PBE0@PBE gives Al1 Ga1 N2 (P3m1, trigonal) a calculated energy band gap of 4.8 eV.
PBE+U gives Al2 Hf1 O6 Sr1 (I-42m, tetragonal) a calculated energy band gap of 3.3 eV.
HSE06@PBE predicts that 8H-silicon carbide (+0.75% biaxial strain in the (0001) plane) has a calculated energy band gap of 2.7 eV. Experiment gives unstrained SiC (8-layer polytype, P63mc) a band gap of 2.8 eV (optical).
DFT (PBEsol) gives Co3 Pt1 Si4 (R3, rhombohedral) (-1% uniaxial strain along [0001]) a calculated energy band gap of 0.0 eV.
HSE06@PBE predicts that Ge6 S1 Se2 Te3 (C2, monoclinic) (-0.5% biaxial strain in the (001) plane) (remark: doubtful: the step to a band edge, which was taken from another method's bands, may not hold here) has a calculated energy band gap of 0.5 eV.
vdW-DF gives Se2 Te4 Ti3 (P3m1, trigonal) (+3% uniaxial strain along [11-20]) a calculated energy band gap of 0.0 eV.
vdW-DF gives C1 Si1 Ti2 (Pmmn, orthorhombic) a calculated energy band gap of 0.0 eV.
HSE06@PBE gives rhombohedral lanthanum aluminate (R-3c, rhombohedral) (+2% biaxial strain in the (11-20) plane) a calculated energy band gap of 5.2 eV. When unstrained LaAlO3 (perovskite, R-3c) is measured, the band gap is 5.6 eV.